First-principles data

RuO2 [Pa-3] by DFT-PBEsol => atomic volume 9.3 A^3/atom; vs experimental value: RuO2 (P42/mnm): volume = 10.45 Å³/atom (diffraction)
GST124 (GeSb2Te4) [#160] by optB88-vdW => atomic volume 33.2 A^3/atom
Mg3S2Se [P3m1] by DFT-PBE => atomic volume 24.3 A^3/atom
TaWMoP3 [#38] by DFT-PBEsol => atomic volume 14.6 A^3/atom
W3Ge2Si4 [#12] by DFT-PBEsol => atomic volume 13.9 A^3/atom
Ti2NbTaSi8 [#25] by DFT-PBE => atomic volume 14.7 A^3/atom
fcc copper, (001) in-plane biaxial strain of +1% by GFN1-xTB (tight binding) => atomic volume 14.0 A^3/atom; vs experimental value: unstrained Cu (Fm-3m): volume = 11.81 Å³/atom (diffraction)
La4O4SSe [P2/m], +2.4% biaxial strain in the (001) plane by DFT-PBEsol => atomic volume 20.2 A^3/atom
ordered W0.25Mo0.75N [#10] by DFT (r2SCAN) => atomic volume 10.0 A^3/atom
La2HgPbSi2 [#44], +0.75% strain applied along the [100] axis by DFT-PBEsol => atomic volume 25.3 A^3/atom
ordered Hf0.6Ti0.4N [#71] by PET-OMat-S (machine-learned potential) => atomic volume 10.9 A^3/atom
GeSi2N4 [#11], +2% strain applied along the [010] axis by GFN1-xTB (tight binding) => atomic volume 12.0 A^3/atom